DFT results

Q: What does EAM (force field) give for Ag3Al4 (R-3m) (remark: doubtful: it relaxed to a cell whose proportions differ from the given one's by over 8%)?
A: The shear modulus (Hill average) is 29.67 GPa, the Young's modulus (Hill average) is 80.85 GPa, the elastic constant C11 is 143.2 GPa, the elastic constant C12 is 79.18 GPa, the elastic constant C13 is 72.17 GPa and the elastic constant C33 is 147.7 GPa.

Q: What does DFT (r2SCAN) give for the SnTe$_3$ (110) surface (#123) (9.4 Å thick)?
A: The mean distance to the nearest neighbour is 3.052 Å, the distance between the film's outermost nuclei is 6.218 Å and the shortest distance between two atoms is 3.007 Å.

Task: estimate the DFT (PBEsol) result for the ordered Ba$_{2.5}$Ca$_{0.5}$Mg$_2$ (101) surface (#123) (8.4 Å thick) (remark: doubtful).
Answer: density of states within about 0.2 eV of the Fermi level 1.288 states/eV per atom

Task: estimate the hybrid DFT (HSE06) result for P substituting for Te (PTe) (site 2 of 2) in ordered CdSe$_{0.2}$Te$_{0.8}$ (#119) (1 out of 12) (remark: doubtful: the k-mesh, or the interpolation on it, may be too coarse).
Answer: computed widest gap near the Fermi level 1.337 eV
Experiment gives undoped CdSe0.2Te0.8 (alloy, F-43m) a band gap of 1.43 eV (photoluminescence).